Computed values

| compound | space group | case | method | remark | result | experiment |
|---|---|---|---|---|---|---|
| cubic perovskite BaNbO3 | Pm-3m | - | rSCAN | - | volume per atom 14 Å³/atom | volume 13.18 Å³/atom (diffraction) |
| Sc₃Ru₂Cu | #123 | - | DFT (LDA) | doubtful: it includes the strain energy of another functional's geometry | enthalpy of formation -0.5 eV per atom | - |
| Ba₃SiO | #74 | under an applied pressure of 4.5 GPa | hybrid DFT (HSE06) | - | computed minimum direct band gap 0.253 eV | - |
| FrNa₄Br₅ | #71 | - | PET-MAD-S 1.6 (machine-learned potential) | - | lowest zone-centre optic mode frequency (negative when imaginary) -53.55 cm⁻¹ | - |
| MgSe | P42/mnm | - | GW (G₀W₀@HSE06) | - | computed minimum direct band gap 4.560 eV | MgSe (zincblende, F-43m): band gap 4.0 eV |
| RbKAgAs | #11 | - | N12 | - | volume per atom 31 Å³/atom | - |
| FrKCl₂ | #166 | - | DFT (r2SCAN) | - | lowest zone-centre optic mode frequency (negative when imaginary) 60.94 cm⁻¹; direction-averaged optical dielectric constant 2.380; directionally averaged long-wavelength refractive index 1.543; linear birefringence (e-ray index minus o-ray index) 0.007 | - |
| Nb₂AsP | #8 | - | PET-MAD-S 1.6 (machine-learned potential) | - | enthalpy of formation -1.0 eV per atom | - |
| BaSb₂O₄ | #166 | - | rMGGAC | - | harmonic average of the effective mass of holes over crystal directions 1.504 m0 | - |
| Al₂S₃ | #9 | - | DD-RSH-CAM | - | computed bandgap 4.3 eV | Al2S3 (P61): band gap 4.1 eV |
| ZrSnS4 | Cm | - | PET-OMat-S+D3(BJ) (machine-learned potential) | - | volume per atom 22 Å³/atom | - |
| CGe₂Si₅ | #121 | [110]–[001] shear strain: +2.25% | GFN1-xTB (tight binding) | - | elastic strain energy 2.006 meV atom⁻¹; shear stress 1.493 GPa | - |